Simulation summary

TASK run on trigonal Hf2PtS5Se [No. 156], +2% strain applied along the [1-100] axis finished: calculated minimum vertical band gap = 1.859 eV
hybrid DFT (HSE06) run on monoclinic K2CdSnS4 [No. 5] finished: calculated minimum vertical band gap = 3.017 eV
HLE17 run on trigonal HfSnS4 [No. 164], cell parameters taken from HfTiS4 finished: calculated minimum vertical band gap = 1.861 eV
B1WC run on tetragonal BaMg2P2 [No. 139] finished: calculated minimum vertical band gap = 2.091 eV
HSEsol run on Pb3CdSe3Te [R3m] finished: calculated minimum vertical band gap = 0.936 eV, hole effective mass (harmonic mean over directions) = 0.276 m_0
HLE17 run on orthorhombic Na3InP2 [No. 72] finished: calculated minimum vertical band gap = 1.527 eV [experimental value: Na3InP2 (P21/c): band gap = 1.37 eV (powder, UV-Vis reflectance)]
hybrid DFT (HSE06) run on rhombohedral Sn8S3Se4Te [No. 160] finished: calculated minimum vertical band gap = 0.364 eV
r²SCAN+SOC run on monoclinic Ba2AgAuSb2 [No. 7], +1% [100] uniaxial strain, lateral dimensions fixed (remark: doubtful: the gap is so narrow that the bands may be crossed or inverted) finished: calculated minimum vertical band gap = 0.170 eV
sX-LDA run on hexagonal ZnS [No. 186] finished: calculated minimum vertical band gap = 3.100 eV [experimental value: ZnS (cubic, F-43m): band gap = 3.68 eV (298 K)]
HISS run on CdSn2I6 [C2/m] finished: calculated minimum vertical band gap = 2.764 eV
hybrid DFT (HSE06) run on orthorhombic Cu2GeSe3 [No. 36] finished: calculated minimum vertical band gap = 0.766 eV, hole effective mass (harmonic mean over directions) = 0.456 m_0 [experimental value: Cu2GeSe3 (Imm2): band gap = 0.8 eV (thermal gap), hole mass = 0.4 m_e]
HSE03+SOC run on tetragonal Lu2GeMoO8 [No. 82] finished: calculated minimum vertical band gap = 3.812 eV
rSCAN run on cubic LiTaPtHg [No. 216], cell parameters taken from LiTaPtZn finished: calculated minimum vertical band gap = 1.517 eV
DFT (PBEsol) run on β-Bi2Ti4O11, -0.5% strain applied along the [010] axis finished: calculated minimum vertical band gap = 2.523 eV
TM run on rhombohedral Ga3AlBP5 [No. 160], -2.25% strain applied along the [11-20] axis finished: calculated minimum vertical band gap = 0.799 eV
DFT (r2SCAN) run on monoclinic Rb3LiI8 [No. 8] finished: calculated minimum vertical band gap = 1.874 eV
hybrid DFT (HSE06) run on hexagonal SrAgP [No. 194] finished: calculated minimum vertical band gap = 0.882 eV
hybrid DFT (HSE06) run on rhombohedral Pb5SSe2Te2 [No. 160] finished: calculated minimum vertical band gap = 0.913 eV
hybrid DFT (HSE06) run on cubic MgTe [No. 225], biaxially strained by +1.5% in the (111) plane finished: calculated minimum vertical band gap = 2.714 eV [experimental value: unstrained MgTe (F-43m): band gap = 3.5 eV (quoted in the Experimental column of Table 1)]
DD-RSH-CAM run on orthorhombic K4Cu4SeS3 [No. 44], biaxially strained by +2.4% in the (010) plane finished: calculated minimum vertical band gap = 2.088 eV
DFT (LDA) run on BaMoO4 [Cmcm], on the lattice of SrMoO4 finished: calculated minimum vertical band gap = 3.834 eV [experimental value: unstrained BaMoO4 (scheelite, I41/a): optical gap = 4.5 eV (powder, ball-milled 5 h at 500 rpm, crystallite size 24 nm, UV-Vis absorption)]
hybrid DFT (HSE06) run on CuPt-ordered InAlP2, 1 GPa finished: calculated minimum vertical band gap = 2.504 eV [experimental value: Al0.5In0.5P (alloy, F-43m): smallest direct gap = 2.61 eV (film, 6e+17 carriers per cm³, p-type cladding layer in laser structure, photoreflectance)]
vdW-DF-cx run on tetragonal Al2AsSb [No. 115], biaxially strained by -1.2% in the (001) plane finished: calculated minimum vertical band gap = 0.686 eV
hybrid DFT (HSE06) run on rhombohedral MgO [No. 160] finished: calculated minimum vertical band gap = 5.229 eV [experimental value: MgO (Fm-3m): band gap = 7.67 eV (ground-state structure, not zinc-blende; at Γ)]
hybrid DFT (HSE06) run on trigonal TiSi2C3 [No. 156], -1% strain applied along the [0001] axis finished: calculated minimum vertical band gap = 2.094 eV
hybrid DFT (HSE06) run on tetragonal RbKMgH4 [No. 107], 15 GPa finished: calculated minimum vertical band gap = 4.937 eV
hybrid DFT (HSE06) run on orthorhombic CdZn3S4 [No. 38] finished: calculated minimum vertical band gap = 2.990 eV [experimental value: Cd0.25Zn0.75S (alloy, P63mc): band gap = 3.2 eV (film, optical absorption)]
DFT (LDA) run on orthorhombic Cs3Au2Br [No. 71], 3 GPa (remark: doubtful: it relaxed to a cell whose proportions differ from the given one's by over 8%) finished: calculated minimum vertical band gap = 1.075 eV
MVS run on rhombohedral GaAl2BP4 [No. 160] finished: calculated minimum vertical band gap = 1.423 eV
DFT (LDA) run on triclinic Mg4Sn3GeP8 [No. 1] finished: calculated minimum vertical band gap = 1.369 eV
hybrid DFT (HSE06) run on monoclinic HfZrS2Se2 [No. 12], cell parameters taken from HfVS2Se2 (remark: doubtful) finished: calculated minimum vertical band gap = 0.228 eV
hybrid DFT (HSE06) run on tetragonal BaSnN2 [No. 129] finished: calculated minimum vertical band gap = 1.016 eV